r2SCAN meta-GGA predicts that KSbZn (P6₃/mmc) has a volume per atom of 31.1 A^3/atom. In experiments on it, the volume is 31.24 Å³/atom (diffraction).